First-principles data

At the HISS level, ZnRh4Sc2Ge [C2/m, no. 12] shows a theoretical energy band gap of 0.0 eV.

Experiment gives La2ZnTiO6 (P21/c) a band gap of 3.9 eV (powder, diffuse reflectance). At the HSE12s level, La2ZnTiO6 [P21/c] shows a theoretical energy band gap of 5.1 eV.

At the HISS level, the beta-PtO2 (100) surface (film 13.4 angstroms in thickness) shows an E_vac − E_VBM of 8.0 eV.

According to DD-r²SCANH, a neutral missing Te atom (next to 3 Ba, 2 Ca and 1 Sn) in SnCaBa2Te4 [P2/m, no. 10] (calculated in a cell of 32 atoms) (remark: doubtful) has a theoretical widest DOS gap near the Fermi level E_F of 1.134 eV.

At the r2SCAN meta-GGA level, the (001) surface of TiIrGe [Pnma] (3.7 Å film) shows a WF of 3.6 eV.

According to r2SCAN meta-GGA, the ZnCu2Sc2 (100) surface [P4/mbm, no. 127] (film 10.5 angstroms in thickness) has a WF of 3.2 eV.

Experimentally, Ga2CoMg (P21/c) has a = 5.151, b = 7.257, c = 8.026 Å (single crystal, single-crystal diffraction, on the paper's own axes). According to r2SCAN meta-GGA, Ga2CoMg [P2_1/c, no. 14] has a unit-cell parameter a of 5.113 angstrom, a lattice parameter b of 7.186 angstrom, a lattice parameter c of 7.970 angstrom, a density ρ of 6.219 g/cc, a ⟨d_NN⟩ of 2.461 angstrom and a β (conventional cell) of 125.7 degrees.

At the EAM (force field) level, the (100) surface of NiAgCu2 [I4/mmm] (9.3 Å film) shows a surface formation energy of 1.3 J/m2.